Simulation summary

With HSE03, we obtain for a silicon substitutional on gallium (Si_Ga) (site 3 of 4) in AlGa₄N₂P₃ (space group R3m) (1 in 12) a near-Fermi-level density of states (DOS, window half-width ≈ 0.4 eV) of 0.097 states/eV per atom.

With DFT-r2SCAN, we obtain for In₈Sr (space group I4/mmm) a near-Fermi-level density of states (DOS, window half-width ≈ 0.4 eV) of 0.424 states/eV per atom.

Calculations on an aluminum substitutional on beryllium (Al_Be) (site 1 of 2) in beryllium diphosphide (space group C2/c) (1 in 8) with DFT-PBEsol (remark: doubtful) yield a substitutional energy of 0.73 eV.

With r²SCAN+rVV10, we obtain for the (010) surface of In₂PdZr (space group Cmcm) (10.4 Å film) a surface energy σ of 1.38 J/m².

With DFT-PBEsol, we obtain for Fe₅MnNi₆ (space group C2/m) a smallest interatomic separation of 2.444 Å.

Calculations on the (11-20) surface of HfZrSbAs (space group P-3m1) (3.9 Å film) with DFT-r2SCAN yield a surface energy σ of 1.01 J/m².

Calculations on a germanium substitutional on boron (Ge_B) in BBaF₃O (space group P2₁/c) (1 in 8) with DFT-HSE06 yield a calculated largest energy gap near the Fermi level of 2.877 eV, a calculated highest occupied to lowest unoccupied eigenvalue gap of 2.417 eV, a total spin moment m_s of the cell of 1 Bohr magnetons and a maximum site-projected spin moment of 0.168 Bohr magnetons.

Calculations on the (0001) surface of Ni₃W (space group P6₃/mmc) (4.2 Å film) with DFT-PBEsol yield a near-Fermi-level density of states (DOS, window half-width ≈ 0.2 eV) of 0.742 states/eV per atom.

Calculations on a neutral tantalum antisite on the zirconium site (Ta_Zr) in N₄Ta₂Zr (space group Cmcm) (42-atom cell) with rev-vdW-DF2 yield a near-Fermi-level density of states (DOS, window half-width ≈ 0.4 eV) of 0.323 states/eV per atom.

With DFT-PBEsol, we obtain for CuMgSb (space group P6₃mc) an average volume per atom of 19.2 Å³ per atom. Experimentally, CuMgSb (F-43m) has a volume of 19.55 Å³/atom (diffraction).

Calculations on a tin substitutional on ruthenium (Sn_Ru) in FeSi-type GeRu (1 in 16) with DFT (LDA) yield a total spin moment m_s of the cell of 0.055 Bohr magnetons and a maximum site-projected spin moment of 0.006 Bohr magnetons.

Calculations on BiF2Cl (space group Cmcm) with optB86b-vdW (remark: doubtful: it includes the strain energy of another functional's geometry) yield a formation energy per atom of -2.10 eV atom⁻¹.

Calculations on MnSe₄Sn (space group P1̄) with DFT-HSE06 yield a near-Fermi-level density of states (DOS, window half-width ≈ 0.4 eV) of 0.138 states/eV per atom, a degree of spin polarisation around E_F of 69.62 % and a maximum site-projected spin moment of 3.816 Bohr magnetons.

With SevenNet-0 (machine-learned potential), we obtain for RuV₅W₄ (space group P4/mmm) (remark: without LO-TO splitting) a highest-frequency Γ mode without LO–TO splitting of 251 cm⁻¹.

With SCAN+rVV10, we obtain for the (010) surface of YTaIr2Sb2 (space group Pmn21) (9.0 Å film) (remark: doubtful: it includes the strain energy of another functional's geometry) a surface energy σ of 1.60 J/m².

Calculations on Co₃GeNi₃Si₅ (space group Pmm2) with DFT (LDA) (remark: doubtful: it includes the strain energy of another functional's geometry) yield a formation energy per atom of -0.48 eV atom⁻¹.

With DFT-r2SCAN, we obtain for the neutral selenium self-interstitial (Seᵢ) in Ge₇Se₇SnTe (space group Pmm2) (32-atom cell, from the pure elements) a formation enthalpy of 1.86 eV.

Calculations on a neutral Hf interstitial in Hf6FeGe2 (space group P31m) (27-atom cell, from the pure elements) with DFT-HSE06 (remark: doubtful: it includes the strain energy of another functional's geometry) yield a formation enthalpy of 3.51 eV.

With DFT (LDA), we obtain for the neutral carbon interstitial (Cᵢ) in Ag₇Sn (space group Fm3̄m) (32-atom cell) a near-Fermi-level density of states (DOS, window half-width ≈ 0.4 eV) of 0.280 states/eV per atom.

With DFT-HSE06, we obtain for the (010) surface of BF₆K₂ (space group Cm) (10.4 Å film) (remark: doubtful: it includes the strain energy of another functional's geometry) a surface energy σ of 0.05 J/m².

Calculations on Zn3Cd5Te8 (space group P1) with SOGGA (remark: doubtful: it includes the strain energy of another functional's geometry) yield a formation energy per atom of -0.21 eV atom⁻¹.

With r²SCAN+SOC, we obtain for C₃Si₂W (space group Imm2) a formation energy per atom of 0.21 eV atom⁻¹.

Calculations on SeTeV₆ (space group Pm3̄) with PET-OMat-S (machine-learned potential) yield a polycrystalline transverse sound velocity of 3.174 km s⁻¹ and a Debye temperature from elastic constants of 436.8 K.

Calculations on a barium substitutional on potassium (Ba_K) (site 1 of 2) in I₆K₂ScTl (space group R3) (1 in 8) with DFT-r2SCAN yield a total spin moment m_s of the cell of 1 Bohr magnetons and a maximum site-projected spin moment of 0.265 Bohr magnetons.

Calculations on CoPt3Cu3 (space group R3m) with DFT-PBEsol yield an average volume per atom of 13.1 Å³ per atom.

Calculations on the (110) surface of CuMo (space group P4/mmm) (7.2 Å film) with HISS yield a calculated VBM–CBM gap of 0.00 eV.

With r²SCAN+D3(BJ), we obtain for an indium substitutional on zinc (In_Zn) in SeTe₃Zn₄ (space group P4̄3m) (1 in 16) a calculated largest energy gap near the Fermi level of 1.298 eV and a calculated highest occupied to lowest unoccupied eigenvalue gap of 0.000 eV.

With DFT-r2SCAN, we obtain for the (11-20) surface of Ni2CuAl5 (space group R3m) (4.2 Å film) a work function of 4.42 eV.

Calculations on a neutral zinc antisite on the tin site (Zn_Sn) in BaSiSnSrZn₂ (space group P3m1) (24-atom cell) with DFT-r2SCAN yield a mean radial displacement of the defect's first coordination shell (positive outward) of -0.117 Å and a max. displacement of host atoms of 0.117 Å.

With DFT-PBEsol, we obtain for a neutral O interstitial in TaPO5 (space group P4/nmm) (28-atom cell, from the pure elements) a formation enthalpy of 1.67 eV.

With DFT-HSE06, we obtain for the (100) surface of Ba₂HfS₂Se₂ (space group I4/mmm) (12.3 Å film) an EA of 3.38 eV.

Calculations on the (112̄0) surface of InRhSrZn (space group R3m) (8.8 Å film) with optPBE-vdW yield a work function of 3.63 eV.